Q: What does r²SCAN+rVV10 give for Cs$_3$Mg$_2$Cl$_7$ [I4/mmm, no. 139] (remark: without LO-TO splitting)?
A: The top zone-centre optical mode is 297 1/cm.

Q: What does r²SCAN+U give for ZnNi$_9$O$_{10}$ [P-1, no. 2] (remark: without LO-TO splitting)?
A: The top zone-centre optical mode is 534 1/cm.

Q: What does r²SCAN give for Ba$_6$Ca$_2$RuIr$_3$O$_{18}$ [Cm, no. 8] (remark: without LO-TO splitting)?
A: The top zone-centre optical mode is 786 1/cm.

Task: estimate the r²SCAN result for HgGa4P4Se [R3m] (remark: without LO-TO splitting).
Answer: top zone-centre optical mode 378 1/cm

Task: estimate the r²SCAN result for CdBeO$_2$ [I-42d, no. 122] (remark: without LO-TO splitting).
Answer: top zone-centre optical mode 700 1/cm

Q: What does r²SCAN+U give for LaCu3Co4O12 [Im-3] (remark: without LO-TO splitting)?
A: The top zone-centre optical mode is 677 1/cm.

Q: What does r²SCAN give for Y3RuO6 [R-3] (remark: without LO-TO splitting)?
A: The top zone-centre optical mode is 658 1/cm.

Task: estimate the r²SCAN+rVV10 result for BiMnSe$_2$Br [Pnma, no. 62] (remark: without LO-TO splitting).
Answer: top zone-centre optical mode 212 1/cm

Task: estimate the r²SCAN+U result for SrMnSbO$_6$ [P312, no. 149] (remark: without LO-TO splitting).
Answer: top zone-centre optical mode 667 1/cm

Q: What does r²SCAN+U give for BaYCo$_2$O$_5$ [P1, no. 1] (remark: without LO-TO splitting)?
A: The top zone-centre optical mode is 692 1/cm.

Task: estimate the r²SCAN result for CaGa$_2$As$_2$O$_7$ [R32, no. 155] (remark: without LO-TO splitting).
Answer: top zone-centre optical mode 951 1/cm

Q: What does r²SCAN give for RbSc(SeO$_3$)(SeO$_4$) [R-3m, no. 166] (remark: has imaginary modes; without LO-TO splitting)?
A: The top zone-centre optical mode is 978 1/cm.

Q: What does r²SCAN give for Ca$_2$YRuO$_6$ [P2$_1$/c, no. 14] (remark: without LO-TO splitting)?
A: The top zone-centre optical mode is 738 1/cm.

Task: estimate the r²SCAN result for CaZnSn [P63mc] (remark: without LO-TO splitting).
Answer: top zone-centre optical mode 224 1/cm

Q: What does r²SCAN give for Föppl-structure Li$_2$O$_2$ (remark: without LO-TO splitting)?
A: The top zone-centre optical mode is 835 1/cm.
Experiment gives Li2O2 (P63/mmc) a highest zone-centre phonon of 790 cm⁻¹ (powder, Raman).

Task: estimate the r²SCAN result for Sr3LaAl3TaO12 [Amm2] (remark: has imaginary modes; without LO-TO splitting).
Answer: top zone-centre optical mode 852 1/cm

Q: What does r²SCAN give for CuWO$_4$ [P-1, no. 2] (remark: without LO-TO splitting)?
A: The top zone-centre optical mode is 972 1/cm.

Q: What does r²SCAN give for VSn$_2$ [Fddd, no. 70] (remark: without LO-TO splitting)?
A: The top zone-centre optical mode is 270 1/cm.

Q: What does r²SCAN+U give for AgNiGaF$_6$ [P-31c, no. 163] (remark: without LO-TO splitting)?
A: The top zone-centre optical mode is 527 1/cm.

Q: What does r²SCAN give for AgBi2TaO6 [P21/c] (remark: has imaginary modes; without LO-TO splitting)?
A: The top zone-centre optical mode is 809 1/cm.

Task: estimate the r²SCAN+rVV10 result for AgIn$_4$GaSe$_8$ [P-42m, no. 111] (remark: without LO-TO splitting).
Answer: top zone-centre optical mode 244 1/cm

Task: estimate the r²SCAN result for m-Li$_2$ZrO$_3$ (remark: without LO-TO splitting).
Answer: top zone-centre optical mode 735 1/cm

Task: estimate the r²SCAN result for Zn$_2$(O$_2$)(SeO$_4$)$_2$ [P2$_1$/c, no. 14] (remark: without LO-TO splitting).
Answer: top zone-centre optical mode 1609 1/cm

Q: What does r²SCAN+rVV10 give for RbVSe2 [Fddd] (remark: without LO-TO splitting)?
A: The top zone-centre optical mode is 344 1/cm.